{"compound": "KHg2SO3Cl3", "space_group": "Cmc21, orthorhombic", "method": "HSE06", "computed least direct gap [eV]": 4.11}
{"compound": "LaSeBr", "space_group": "Pnma, orthorhombic", "method": "PBE", "magnetic moment [μB per atom]": 0.00}
{"compound": "double perovskite Ba2NaIO6", "method": "HSE06", "formation energy [eV per atom]": -1.82}
{"compound": "BiLi2K", "space_group": "Fm-3m, cubic", "method": "HSE06", "volume [Å³ per atom]": 24.6}
{"compound": "Fe4ErBaO7", "space_group": "C2, monoclinic", "method": "r2SCAN+U", "spin polarisation of a current along its best direction [%]": 0.0, "largest altermagnetic splitting [eV]": 0.00, "mean altermagnetic splitting [eV]": 0.000, "lead of the best altermagnetic order over the best other [meV per magnetic atom]": -125.7}
{"compound": "double perovskite MnNiY2O6", "method": "r2SCAN", "largest atomic moment [μB]": 2.60, "magnetisation [T]": 0.54, "lead of parallel spins over the best other order [meV per magnetic atom]": 2, "lab value": "ordered moment = 3.12 μB (for Mn, 10 K, neutron powder diffraction), saturation moment per atom = 0.497 μB (polycrystal, 5 K, magnetization up to 5 T)"}
{"compound": "SeOCl4Br2", "space_group": "P1, triclinic", "method": "HSE06", "computed least direct gap [eV]": 3.36}
{"compound": "GeICl2", "space_group": "C2/m, monoclinic", "method": "rev-vdW-DF2", "magnetic moment [μB per atom]": 0.00}
{"compound": "CsMnVO4", "space_group": "P1", "method": "r2SCAN+U", "formation energy [eV per atom]": -2.30}
{"compound": "jacobsite (Fe2MnO4)", "system": "transition: Curie", "method": "PBE+U linear response", "Curie-Weiss temperature by linear response [K]": -758, "magnon bandwidth by linear response [meV]": 102, "spin-wave stiffness by linear response [meV Å²]": 331, "lab value": "Curie-Weiss temperature = 580 K (spinel, polycrystal, magnetic susceptibility)"}
{"compound": "Pb2Ni3Se2 shandite", "method": "PBE", "volume [Å³ per atom]": 19.5, "lab value": "volume = 18.59 Å³/atom (diffraction)"}
{"compound": "B2PS", "space_group": "P-3m1", "method": "HSE06", "computed band gap [eV]": 1.68}
{"compound": "cubic antiperovskite Rb3OBr", "method": "HSE06", "computed band gap [eV]": 1.58}
{"compound": "Ca3Ni7B2", "space_group": "R-3m", "method": "PBE", "volume [Å³ per atom]": 13.6, "lab value": "volume = 13.71 Å³/atom (diffraction)"}
{"compound": "PaPo2", "space_group": "P4/nmm, tetragonal", "system": "spin-unpolarized", "method": "r2SCAN+rVV10", "volume [Å³ per atom]": 32.1}
{"compound": "Li3MgPd4Bi2", "space_group": "R3m", "method": "r2SCAN", "volume [Å³ per atom]": 17.2}